GGA-PBE run on Sc4InAlN6 (space group C2/m, #12) finished: formation enthalpy = -1.33 eV/atom
GGA-PBE run on W2AuAl5 (space group P4/mmm, #123), biaxial ε∥ = +0.5%, (001) plane finished: out-of-plane strain ε⊥ for the (001) orientation = -0.291 %
RPBE run on BaCaZr2O6 (space group Imm2, #44) (remark: doubtful: it includes the strain energy of another functional's geometry) finished: total energy with respect to the Amm2 structure = -17.42 meV atom⁻¹
GGA-PBEsol run on CsRbLi4Cl6 (space group C2/m, #12) finished: formation enthalpy = -2.07 eV/atom
PET-OMat-S (machine-learned potential) run on Co4HfZrSi4 (space group P4/mmm, #123), +3.6% uniaxial deformation along [110], cell otherwise fixed finished: energy difference ΔE with respect to the unstrained lattice = 16.32 meV atom⁻¹, uniaxial stress (tension positive) = 10.17 GPa
GGA-PBEsol run on Hf3WO8 (space group Pmmm, #47) finished: distance from O to its farthest first-shell neighbor = 2.595 angstrom
DFT-LDA run on carbon (space group R-3m, #166), biaxial ε∥ = +1%, (0001) plane finished: cell volume per atom = 9.1 Å3/atom [experiment: unstrained C (Fd-3m): volume 5.67 Å³/atom (303 K, diffraction)]
GFN1-xTB (tight binding) run on willemite-II trisilicon tetranitride (space group I-43d, #220), P = 1.5 GPa finished: enthalpy difference with respect to the P31c structure = 58.85 meV atom⁻¹